Calculated properties

Crystal, Symmetry, System, expt., Method, Result
SbSe2, C2/m, relaxed from C2/m, -, r²SCAN+D3(BJ), formation energy -0.24 eV/atom
Ni12SnSi3, P4/mmm, -, -, HSE06 hybrid DFT, volume 10.9 Å³/atom
Cu2O, Fm-3m, -, -, r2SCAN meta-GGA, density of states within about 0.2 eV of the Fermi level 1.328 states/eV per atom; mean Fermi velocity 1.080 10⁵ m/s
Al5Co4Mo, P4/mmm, +2.4% equibiaxial strain in (001), -, r2SCAN meta-GGA, computed band gap 0.00 eV
AuCaF5, P-1, -, -, r2SCAN meta-GGA, shear modulus (Hill average) 12.08 GPa; Young's modulus (Hill average) 30.67 GPa; Poisson's ratio (Hill average) 0.270; longitudinal speed of sound in a polycrystal 2.873 km/s; transverse speed of sound in a polycrystal 1.613 km/s
CuLaSb, P63/mmc, using the LaAuSb cell parameters, -, r²SCAN+SOC, density of states within about 0.4 eV of the Fermi level 0.139 states/eV per atom
Co2CuAl, P4/mmm, -, -, mBEEF, net magnetic moment 0.54 μB/atom
C11H12FIN4O3, P1, at 0.5 GPa, "C11H12FIN4O3 (P1): a = 5.26, b = 7.157, c = 9.013 Å (single crystal, 293 K, single-crystal X-ray diffraction, on the paper's own axes)", r²SCAN+D3(BJ), lattice constant a 5.434 Å; lattice constant b 6.743 Å; lattice constant c 8.964 Å; density 2.144 g/cm³; mean distance to the nearest neighbour 1.177 Å; shortest distance from C to its first shell of neighbours 1.074 Å
AuCs, Pm-3m, at 8 GPa, -, rSCAN, computed smallest direct gap 0.845 eV
RuPdGe2Si2, R-3m, -, -, r2SCAN meta-GGA, volume 16.4 Å³/atom
CrRh2Ni9, P4/mmm, -, -, DFT-LDA, net magnetic moment 0.16 μB/atom
Ag2BiS4Sc, P2/m, -, -, PBE0, computed smallest direct gap 2.928 eV; median energy of the optical transitions 5.304 eV